Formula & Symmetry & System & Theory & Remark & Magnetic moment [μB per atom] & experiment \\
\hline
MnRuAs & #189 & P = 4.5 GPa & PBEsol & - & 1.29 & MnRuAs (P-62m) at ambient pressure: net moment 1.32 μB/atom (from the saturation magnetisation) \\
Mn2RhPd & P4/mmm & - & PBE & not the ground state & 2.23 & - \\
Ti2NbVS8 & #47 & +3% shear deformation between [010] and [100] & LDA & - & 0.00 & - \\
Co6PtNi & P-6m2 & +2% uniaxial strain along [11-20], other dimensions held & BLYP & - & 1.37 & - \\